DFT-PBEsol predicts that FeTe in Cmcm has a mean atomic volume of 16.7 Å³/atom. When FeTe (P63/mmc) is measured, the volume is 17.67 Å³/atom (diffraction).
HSEsol predicts that CuScCl4 in P2/m (on the lattice of CuInCl4) has a calculated lowest direct bandgap of 2.157 eV.
SevenNet-l3i5 (machine-learned potential) predicts that GeSi2O6 in C2 (ε_biax = +2.4% in the (001) plane, all other strains zero) has a ΔE vs. the undeformed cell of 3.699 meV/atom and an average in-plane stress (tensile positive) of 1.769 GPa.
DFT (LDA) gives rutile GeO2 in P42/mnm a shear modulus (VRH average) of 136.8 GPa, a polycrystalline Young's modulus (Hill) of 349.1 GPa, an elastic stiffness c11 of 323.2 GPa, an elastic stiffness c12 of 211.8 GPa, an elastic stiffness c13 of 187.8 GPa and an elastic stiffness c33 of 574.4 GPa. In the lab, it shows a shear modulus of 150.8 GPa (rutile structure, 298 K, isotropic average), a Young's modulus of 378 GPa (tetragonal), a C11 of 337.2 GPa (single crystal, ultrasonics), a C12 of 188.2 GPa (single crystal, ultrasonics), a C13 of 187.4 GPa (single crystal, ultrasonics) and a C33 of 599.4 GPa (single crystal, ultrasonics).
DFT (LDA) predicts that Pt2In3Sn intermetallic in R3m has a calculated bandgap of 0.00 eV.
PBE+D3 gives AuBr in P42/ncm (-1.2% biaxial strain in the (001) plane) a mean atomic volume of 26.1 Å³/atom. As measured, unstrained AuBr (P42/ncm) has a volume of 28.02 Å³/atom (diffraction).
SevenNet-l3i5 (machine-learned potential) predicts that the europium nickel germanide EuNi2Ge2 in I4/mmm (uniaxial strain ε = -0.5% along [110]) has a ΔE vs. the undeformed cell of 0.094 meV/atom and a tension-positive uniaxial stress of -0.355 GPa.
DFT-PBE gives CrH2 in Fm-3m (remark: not the ground state) a magnetization M of 0.30 μB per atom.
PET-MAD-S 1.6 (machine-learned potential) gives the vanadium tungsten nitride VW7N8 in P3m1 (uniaxial strain ε = +0.75% along [0001]) a ΔE vs. the undeformed cell of 0.783 meV/atom and a tension-positive uniaxial stress of 3.536 GPa.
MS2 gives ZrN in P63/mmc a mean atomic volume of 12.0 Å³/atom. When ZrN (Fm-3m) is measured, the volume is 11.99 Å³/atom (diffraction).
DFT (LDA) gives the vanadium tungsten chromium nitride VWCrN3 in P3m1 (in the unit cell of TaWCrN3) (remark: doubtful: the result may owe much to the strain of another method's geometry) a spin polarisation of the electronic states near the Fermi level of 72.26 % and a maximum site-projected spin moment of 1.493 μ_B.
GFN1-xTB (tight binding) predicts that the cobalt nickel silicide CoNiSi4 in P4/mmm (-1.5% (001) biaxial strain) has a minimum optical phonon frequency ω_min at the Γ point (imaginary modes negative) of 42.15 cm-1.
DFT-PBE gives Fe3CuZn4 intermetallic in Im-3m (remark: not the ground state) a ρ of 7.919 g/cc, a mean nearest-neighbor separation of 2.560 Å, an a of 5.912 Å and a ⟨d⟩ from the Fe site to its 8 NNs of 2.560 Å.
DFT-PBEsol gives the copper cobalt manganese oxide Cu2CoMnO4 in I-4m2 a magnetization M of 0.57 μB per atom.
DFT (LDA) gives ZrSnS3Se in P3m1 (+1.5% biaxial strain in the (0001) plane, other dimensions held) a calculated lowest direct bandgap of 1.067 eV.
DFT-PBEsol predicts that InAlAsSb in Pmm2 has an enthalpy of formation of -0.17 eV per atom.
DFT-r2SCAN gives Ti5Ga4 intermetallic in P6_3/mcm (uniaxial strain ε = +2% along [0001]) a mean atomic volume of 16.1 Å³/atom. When unstrained Ti5Ga4 (P63/mcm) is measured, the volume is 16.21 Å³/atom (diffraction).
DFT (LDA) predicts that Ga2PSb in R3m (on the lattice of In2PSb) has a density of states N(E) averaged over approximately E_F ± 0.2 eV of 0.087 states/eV per atom.
DFT (LDA) predicts that Hg2STe in P3m1 (-2% biaxial strain in the (0001) plane) has a calculated bandgap of 0.00 eV.
rVV10 predicts that gallium monoarsenide in I4mm (at 1.5 gigapascals) has a bulk modulus K of 64 GPa. Measurements on GaAs (zincblende, F-43m) at ambient pressure find a bulk modulus of 74.8 GPa.
DFT-PBEsol predicts that lanthanum lutetium oxide in P2_1/m (+1.2% (100) biaxial strain) has a longest O–neighbour distance in the first coordination sphere of 2.609 Å and a (100) out-of-plane strain of -1.329 %.
DFT-r2SCAN predicts that FePd2Pt intermetallic in Fmmm (spin polarization neglected) has a calculated bandgap of 0.00 eV.
rev-vdW-DF2 gives the niobium molybdenum selenide NbMoSe4 in Cm a density of states N(E) averaged over approximately E_F ± 0.2 eV of 0.585 states/eV per atom.
DFT-PBEsol gives AlGaPN in Pm a mean atomic volume of 14.9 Å³/atom.